Computed values

When Co$_{2}$Fe$_{3}$Ni in P-3m1 is calculated with EAM (force field) (remark: without LO-TO splitting), the highest zone-center phonon frequency is 286 cm⁻¹. When GeSeSnTe in Pmn2$_{1}$ (-1.5% isotropic strain within the (010) plane) is calculated with PBE0, the computed band gap is 0.95 eV. When CuMgO2 in No. 123 is calculated with PBE, the volume is 9.6 Å³ per atom. We ran MACE-MPA-0 (machine-learned potential) on AlCo$_{6}$Ta in P-6m2 and found that its volume is 11.9 Å³ per atom. We ran r2SCAN on Ruddlesden-Popper O$_{4}$Sr$_{2}$Ti in I4/mmm (uniaxially strained by -1% along [100]) and found that its energy relative to the unstrained cell is 1.099 meV/atom and its uniaxial stress, positive in tension is -2.389 GPa. Experimentally, CdSe (P63mc) has a volume of 28.05 Å³/atom (diffraction). We ran PET-MAD-S 1.6 (machine-learned potential) on hexagonal CdSe (initial space group Cmc21) and found that its volume is 28.9 Å³ per atom. When GeSiTi in F222 is calculated with PBEsol, the density of states within about 0.2 eV of the Fermi level is 0.361 states/eV per atom. We ran WC on Ni$_{3}$Pd$_{2}$ in C2/m (spin-polarized, FM) and found that its volume is 12.2 Å³ per atom. We ran rSCAN on Ba$_{3}$Mn$_{2}$O$_{9}$Ru in R3m and found that its net magnetic moment is 0.13 μB per atom. We ran LDA on CGe$_{2}$Si in P3m1 and found that its density of states within about 0.2 eV of the Fermi level is 0.283 states/eV per atom. When BiCa$_{4}$In in P4mm is calculated with r²SCAN+rVV10 (remark: doubtful: it includes the strain energy of another functional's geometry), the formation energy is -0.61 eV per atom. We ran PBEsol on BaHf$_{2}$O$_{6}$Sr in Fm-3m and found that its mean electron effective mass is 0.46 electron masses. Experiment gives Mn (I-43m) at ambient pressure a volume of 12.20 Å³/atom (diffraction). We ran AM05 on Mn in Fm-3m (at p = 4 GPa) (remark: doubtful) and found that its volume is 10.1 Å³ per atom. We ran MACE-MPA-0 (machine-learned potential) on L10 AlTi (uniaxially strained by +1% along [100]) and found that its lowest optical phonon at the zone centre (negative if imaginary) is 228.9 cm⁻¹. We ran Stillinger-Weber (force field) on Hg$_{2}$SeTe in P3m1 (remark: without LO-TO splitting) and found that its highest zone-center phonon frequency is 206 cm⁻¹. When Al (Fm-3m) is measured, the shear modulus is 26 GPa (bulk), the Young's modulus is 69 GPa (293 K), the C11 is 106.8 GPa (single crystal, 300 K) and the C12 is 60.41 GPa (single crystal, 298 K). We ran r2SCAN on Al and found that its density of states within about 0.2 eV of the Fermi level is 0.348 states/eV per atom, its mean Fermi velocity is 15.40 10⁵ m/s, its shear modulus (Hill average) is 45.71 GPa, its Young's modulus (Hill average) is 117.8 GPa, its elastic constant C11 is 146.1 GPa and its elastic constant C12 is 66.48 GPa.